1. L12 Al3Li: B3LYP volume 16.6 Å³/atom
2. alpha-V2O5 (Pmmn): BLYP (remark: it relaxed far from the starting structure) volume 16.5 Å³/atom; vs measured: volume = 12.80 Å³/atom (292 K, diffraction)
3. fluorite-type strontium dichloride, lattice parameters and atomic positions from r2SCAN+rVV10: AFQMC (remark: in a supercell of 6 atoms, carried to the infinite crystal by the RPA) volume 27.9 Å³/atom; vs measured: volume = 28.23 Å³/atom (diffraction)
4. ZnCr2O4 (Fd-3m): BLYP isotropic shear modulus 70.0 GPa, isotropic Young's modulus 184 GPa, isotropic Poisson's ratio 0.315, elastic constant C11 244 GPa, elastic constant C12 127 GPa, elastic constant C13 127 GPa
5. monoclinic trisodium hexafluoroaluminate: B3LYP volume 11.9 Å³/atom; vs measured: volume = 11.79 Å³/atom (295 K, diffraction)
6. kagome Bi5Ti3Cs: vdW-DF3-opt2 volume 30.1 Å³/atom
7. rock-salt rubidium bromide: BLYP (remark: without LO-TO splitting) top optical phonon 70 cm-1; vs measured: RbBr (Fm-3m): highest zone-centre phonon = 88 cm⁻¹ (film, far-infrared transmission)
8. iron trigallide (#136), structure relaxed at the r²SCAN level: HSE06 with spin-orbit coupling computed band gap 0.95 eV
9. RbH2PO4 (I-42d): r2SCAN volume 13.0 Å³/atom; vs measured: RbH2PO4 (Fdd2): volume = 13.04 Å³/atom (diffraction)
10. B2 ZnCu: BEEF-vdW lattice constant a 2.993 Å; vs measured: a = 2.956 Å (CsCl type (B2))
11. IrEuGe3 (#107): LDA energy of formation -0.68 eV/atom
12. In2La2BaSe7 (#55): r²SCAN0 energy of formation -1.85 eV/atom